DFT results

We ran hybrid DFT (HSE06) on GaNOZn (Pca21) and found that its theoretical minimum vertical gap between the valence and conduction bands is 2.71 eV and its theoretical Eg^SOC is 2.71 eV. When a C interstitial in alpha-GeTa3 is calculated with DFT (r2SCAN), the binding energy of a single interstitial C atom is -0.07 eV, the lattice volume expansion due to a single carbon interstitial is 5.8 Å^3 and the change in total magnetic moment of the cell on adding one C atom is 0.00 Bohr magnetons. We ran DFT (r2SCAN) on the (100) surface of CuInGeS4 (I-4) (remark: may be polar) and found that its surface energy per unit area is 0.8 J m-2. We ran r²SCAN+rVV10 on Ca3MoO6 (P21/c) and found that its K0 is 134 GPa. When the (211) surface of Hf3Ni3Sb4 (I-43d) (no spin) is calculated with r²SCAN+rVV10 (remark: may be polar), the surface energy per unit area is 1.6 J m-2. When Li2RuO3 (C2/m) is calculated with DFT (r2SCAN), the E_f is -1.7 eV per atom. We ran r²SCAN+U on the (10-11) surface of BaSr2V2O8 (R-3m) and found that its surface energy per unit area is 0.8 J m-2. When ZrTaZn6 (P4/mmm) is calculated with DFT (r2SCAN), the K0 is 124 GPa. We ran DFT (PBEsol) on the (111) surface of Ta3B2 (P4/mbm) and found that its work function is 4.6 eV. When LaPtSr2 (P4/nmm) is calculated with revTPSS, the E_f is -0.5 eV per atom. When Zr3WN6 (Ia-3) (ion: Cu, by: interstitial, directions: 1) is calculated with r²SCAN (on a learned potential's structures, which DFT didn't relax again where its forces were small, with any size correction from that potential's own relaxations) (remark: here with no correction for the supercell's size), the migration energy Em of Cu_i along the easiest route is 0.701 eV. When Cs3Hg4 (C2/m) is calculated with r²SCAN+rVV10, the mass density is 6.83 g/cm3, the E_compound − E_competing phases is 5 meV/atom, the atomization energy per atom is 1.01 eV per atom and the DOS(EF) is 0.63 per eV per atom. We ran hybrid DFT (HSE06) on Ag3S4V (P-43m) and found that its theoretical minimum vertical gap between the valence and conduction bands is 1.97 eV and its theoretical Eg^SOC is 1.72 eV. We ran G0W0@r²SCAN on SSe4Zn5 (I-4) (against: water) and found that its theoretical electronic energy gap Eg in the G0W0 approximation is 2.90 eV. In the lab, ZnS0.2Se0.8 (P63mc) shows a band gap of 2.84 eV (nanostructure, UV-vis absorption edge). When the (111) CrNb4Si3 surface (I4/mcm) is calculated with DFT (r2SCAN), the surface energy per unit area is 2.4 J m-2. When Hg8MoTe12Zn3 (P1) is calculated with r²SCAN+rVV10, the mass density is 7.26 g/cm3, the E_compound − E_competing phases is 108 meV/atom, the atomization energy per atom is 2.12 eV per atom and the DOS(EF) is 0.02 per eV per atom.